Calculated properties

CuO5Si2 (Imm2)
functional: r²SCAN+D4
mass density: 2.89 g/cm³

F5NiOV (P-1)
functional: r²SCAN+U+rVV10
cell volume per atom: 11.4 Å³/atom

AlSbTe (C2/m)
functional: HSE06 with spin-orbit coupling
HSE06 band-gap energy (SOC included): 1.71 eV
HSE06 spin splitting at the valence band maximum: 0.000 meV
VBM Rashba splitting coefficient calculated with HSE06: 0.00 eV Å
CB-edge spin splitting Δ_c from HSE06: 0.000 meV
Rashba spin-orbit coupling parameter at the bottom of the conduction band in HSE06: 0.00 eV Å
valley splitting at the valence band maximum (HSE06): 0.000 meV

B2CrMo2 (P4/mbm), double counting: fixed, kelvin: 600
functional: PBEsol+DMFT at 600 K with a fixed double counting, paramagnetic
energy gap from paramagnetic DMFT: 0.0 eV
mass enhancement m*/m from DFT+DMFT: 1.3
DMFT electronic specific heat coefficient per formula unit: 9.7 mJ/(mol K²)
largest long-time local moment (z component, paramagnetic DMFT): 0.4 μ_B
largest instantaneous local magnetic moment along one axis from DMFT: 1.95 μ_B

FeO10Sr9 (R-3m)
functional: r²SCAN+U
remark: the magnetic order is undecided
maximum local moment m_max: 3.61 μ_B
saturation magnetic polarisation J_s: 0.14 T
lowest energy among non-FM spin configurations, referenced to FM: 0.0 meV per magnetic atom

BaCaO6Si2 (C2/c)
functional: HSE06 hybrid DFT
computed band-gap energy: 6.67 eV

Co3GaLa2 (R-3m)
functional: r2SCAN meta-GGA
mass density: 7.91 g/cm³
signed distance to the hull of all other phases (positive above): 182 meV per atom
atomization energy per atom: 4.22 eV atom⁻¹
DOS at the Fermi level: 0.64 per eV per atom

Ca2O6SbY (P21/c)
functional: r2SCAN meta-GGA
magnetic moment: 0.00 Bohr magnetons per atom

SiO2 (silicon(IV) oxide) (P-421m)
functional: r2SCAN meta-GGA
computed band-gap energy: 6.43 eV
experiment: SiO2 (phase not stated): band gap = 9.0 eV (300 K)

SrCO3 (strontium carbonate) (R32)
functional: HSE06 hybrid DFT
computed E_g^dir: 6.53 eV
mass density: 3.37 g/cm³
signed distance to the hull of all other phases (positive above): 38 meV per atom
experiment: SrCO3 (strontianite, Pnma): density = 3.73 g/cm³

Ba3Fe2O6 (Cm)
functional: r2SCAN meta-GGA
ΔE_f: -2.37 eV atom⁻¹

RhSn (P63/mmc)
functional: r2SCAN meta-GGA
cell volume per atom: 19.0 Å³/atom
experiment: RhSn (P213): volume = 16.92 Å³/atom (diffraction)

Li2NpTe2 (I4/mmm)
functional: DFT (PBE)
mass density: 7.11 g/cm³
signed distance to the hull of all other phases (positive above): 139 meV per atom
atomization energy per atom: 3.39 eV atom⁻¹
DOS at the Fermi level: 0.54 per eV per atom

C3Mo2W (P-62m)
functional: r2SCAN meta-GGA
mass density: 10.99 g/cm³
signed distance to the hull of all other phases (positive above): 1 meV per atom
atomization energy per atom: 7.18 eV atom⁻¹
DOS at the Fermi level: 0.18 per eV per atom

Al3CrGe2Y3 (P-62m)
functional: DFT (PBE)
maximum local moment m_max: 2.45 μ_B
saturation magnetic polarisation J_s: 0.00 T
absolute value of the spin polarization at E_F: 0.0 %
lowest energy among non-FM spin configurations, referenced to FM: -2 meV per magnetic atom

Lu3O12Sc4Tl (Pm)
functional: r2SCAN meta-GGA
mass density: 7.60 g/cm³
signed distance to the hull of all other phases (positive above): 41 meV per atom
atomization energy per atom: 6.70 eV atom⁻¹

half-Heusler GePtTi
functional: PBEsol, quasi-harmonic to first order
direction-averaged linear CTE at 300 K from PBEsol: 7.1 ppm/°C
average linear thermal expansion coefficient from 300 to 1000 K calculated with PBEsol: 7.5 ppm/°C
PBEsol Grüneisen parameter γ at 300 K: 1.59
(∂P/∂T)_V at 300 K from PBEsol: 3.51 MPa/K

LaTiSbO6 (P312)
functional: the Wannier-Mott model (on r²SCAN's masses and permittivity)
exciton binding energy E_b (Wannier–Mott model): 0.559 eV
Wannier-Mott exciton radius: 3.0 Å

LiLa2MnO6 (P21/c)
functional: r²SCAN+U
cell volume per atom: 11.5 Å³/atom

BrIrS (Pmmn)
functional: optB86b-vdW
mass density: 7.60 g/cm³
signed distance to the hull of all other phases (positive above): 25 meV per atom

AgPd (Fd-3m)
functional: r2SCAN meta-GGA
cell volume per atom: 15.9 Å³/atom

Rb2CaCdBr6 (Fm-3m)
functional: r2SCAN meta-GGA
optical dielectric constant calculated with r2SCAN: 3.06

thortveitite-type magnesium diarsenate
functional: r²SCAN+U
mass density: 3.97 g/cm³
signed distance to the hull of all other phases (positive above): -3 meV per atom
experiment: density = 3.982 g/cm³ (thortveitite type, directly measured density)

Y3Pt7Al2 (R-3m)
functional: DFT (PBE)
magnetic moment: 0.00 Bohr magnetons per atom

rocksalt columbium carbide (100) surface
functional: RPBE
E_a(H2(g) dissociative adsorption, RPBE): 0.86 eV
RPBE transition-state energy for H2 dissociation: 0.86 eV
final-state energy E_FS for H2 dissociation (adjacent fragments, RPBE): 0.76 eV

CoO6U2 (P321)
functional: r²SCAN+U
computed band-gap energy: 1.51 eV

Eu3(PO4)2 (europium(II) orthophosphate) (R-3m)
functional: PBE0
electronic band gap at the PBE0 level: 3.97 eV

S6TiZr3 (C2/m)
functional: r2SCAN meta-GGA
magnetic moment: 0.00 Bohr magnetons per atom

AlGa3 (Cm)
functional: r2SCAN meta-GGA
mass density: 5.08 g/cm³
signed distance to the hull of all other phases (positive above): 28 meV per atom
atomization energy per atom: 3.00 eV atom⁻¹
DOS at the Fermi level: 0.13 per eV per atom

As2O3 (arsenious oxide) (P2/c)
functional: DFT (PBE)
mass density: 4.49 g/cm³
signed distance to the hull of all other phases (positive above): 181 meV per atom
atomization energy per atom: 4.08 eV atom⁻¹
experiment: As2O3 (arsenolite, Fd-3m): density = 3.865 g/cm³ (X-ray density); As2O3 (phase not stated): cohesive energy = 4.16 eV per atom (heats of formation)

MnFeF6 (P21/c)
functional: DFT (PBE)
magnetic moment: 0.12 Bohr magnetons per atom

As4K4Mn2Os (I-42m)
functional: r²SCAN+rVV10
mass density: 4.50 g/cm³
atomization energy per atom: 3.28 eV atom⁻¹